Simulation summary

According to HSE06, MgBe₂H₆ [#22] has a calculated band gap of 6.04 eV.
At the r²SCANh level, NaV2O4 [Pnma] shows a calculated band gap of 1.34 eV.
At the HSE06 level, ScZnPO [#166] shows a calculated band gap of 1.43 eV.
According to HSE06, Be₂Ga₂Te₄Se [#5] has a calculated band gap of 1.91 eV.
At the r²SCAN level, YPt₂Ga₃ [#191] shows a calculated band gap of 0.00 eV.
At the HSE06 level, Na₂S [#156] shows a calculated band gap of 3.34 eV.
At the HSE06 level, Cs₄Sr(O₂)₃ [#187] shows a calculated band gap of 1.98 eV.
At the r²SCAN level, CuRh2O6 [Pnnm] (no spin) shows a calculated band gap of 0.00 eV.
At the HSE06 level, Co₂IO₆ [#163] shows a calculated band gap of 3.36 eV.
According to HSE06, Li₂AgAsSe₄ [#121] has a calculated band gap of 1.78 eV.
According to r²SCAN+rVV10, Na₃Al₇P₈ [#164] has a calculated band gap of 1.18 eV.
According to r²SCAN+U, ZnCo(PO₄)(OH) [#2] has a calculated band gap of 3.58 eV.
According to HSE06, rock salt AgBr [#225] has a calculated band gap of 2.03 eV. Experiment gives it a band gap of 2.8 eV (probably optical gap).
At the DD-r²SCANH with spin-orbit coupling level, Cs₃Bi₂Cl₉ [#164] shows a calculated band gap of 3.86 eV. Experiment gives Cs3Bi2Cl9 (Pnma) an optical gap of 3.02 eV (UV-vis absorption).
According to r²SCAN, TaNSe [Pmmn] has a calculated band gap of 0.32 eV.
According to HSE06, SrHfF6 [R-3m] has a calculated band gap of 9.07 eV.
At the r²SCANh level, Rb₂ZnSiO₄ [#82] shows a calculated band gap of 5.26 eV.
According to r²SCAN, Ru₂VGa [#139] has a calculated band gap of 0.00 eV.
At the HSE06 level, BeHF [#81] shows a calculated band gap of 8.08 eV.
At the HSE06 level, Cs3TlPb4 [Cmcm] shows a calculated band gap of 0.91 eV.
According to HSE06, ThOF₂ [#62] has a calculated band gap of 6.93 eV.
According to r²SCAN, CaTiO3 [R-3c] has a calculated band gap of 2.78 eV. Experiment gives CaTiO3 (orthorhombic perovskite, Pnma) a band gap of 3.46 eV.
According to HSE06, K₂S₂O₆ [#150] has a calculated band gap of 7.02 eV.
At the HSE06 level, BaZn3SnN4 [Cm] shows a calculated band gap of 1.53 eV.